How well do first-principles methods describe YbPtIn4 (Cmcm)?

Volume: experiment: 23.04 Å³/atom (diffraction) | calculated: r2SCAN 23.23 Å³/atom